Mg2HgZnSe4 (I-42m); PET-MAD-S 1.6+D3(BJ) (machine-learned potential); volume: 25.7 Å³ per atom
dimolybdenum nitride (R-3m), P = 2 GPa; PBEsol; volume: 11.7 Å³ per atom; vs observed: Mo2N (I41/amd) at ambient pressure: volume 11.76 Å³/atom (diffraction)